Calculated properties

When tetragonal yttrium orthotantalate in I-4m2 is calculated with PBEsol (remark: doubtful: it includes the strain energy of another functional's geometry), the E_f is -3.26 eV per atom. As measured, YTaO4 (M' monoclinic, P2/c) has a formation enthalpy of -2067 kJ/mol (powder, 298 K, oxide melt solution calorimetry with literature oxide enthalpies).

We ran r²SCAN on an orthorhombic Ge1 Si5(100) slab in Imm2 (H-terminated 5.8 Å slab) and found that its theoretical minimum vertical band gap is 1.696 eV.

When a cubic Cr1 Ge2 Mn1(110) slab in Fm-3m (8.2 Å thick layer) is calculated with PBE, the magnetic moment is 0.91 μ_B/atom.

When a neutral missing Sb atom in rhombohedral diantimony tritelluride (Sb-rich limit, 35-atom supercell) is calculated with r2SCAN+D3(BJ) (remark: doubtful), the formation energy is 1.36 eV.

When orthorhombic ordered Cd0.25Mg0.75O in Amm2 is calculated with PBEsol, the theoretical largest E_g near the Fermi energy is 1.714 eV and the theoretical highest occupied to lowest unoccupied eigenvalue gap is 1.714 eV.

When a tetragonal H4 K4 Ni1 Pt1(110) slab in P4/mmm (8.5 Å thick layer) is calculated with PBEsol, the distance between the top and bottom atomic planes of the slab is 5.747 Å and the shortest interatomic distance d_min is 1.564 Å.

We ran r²SCAN on a monoclinic Ge1 Si1 Ti1(001) slab in P2/c (9.0 Å thick layer) and found that its DOS within ~0.2 eV of E_F is 0.512 states/eV per atom.

When orthorhombic Hf2 O13 Pb4 Sb2 in Imm2 is calculated with LDA, the theoretical bandgap energy is 1.38 eV.

When a (0001) film of tellurium (approximately 14 Å thick, with S on the outermost Te sites) is calculated with PBEsol, the average distance from each atom to its closest neighbor is 2.581 Å, the vertical distance between the top and bottom atoms is 10.36 Å and the substituent–host nearest-neighbor distance in the film is 2.342 Å.

When a neutral missing Ti atom in cubic titanium monohydride in Fm-3m (simulation box of 54 atoms) is calculated with PBEsol, the DOS within ~0.4 eV of E_F is 0.849 states/eV per atom.

When tetragonal Ni1 Ru1 Si4 in P4/mmm is calculated with PET-OMat-S (machine-learned potential), the lowest ω_opt(Γ) (< 0 if imaginary) is 125.9 cm^-1.

When CrB-type tantalum monoboride is calculated with rev-vdW-DF2, the DOS within ~0.4 eV of E_F is 0.206 states/eV per atom.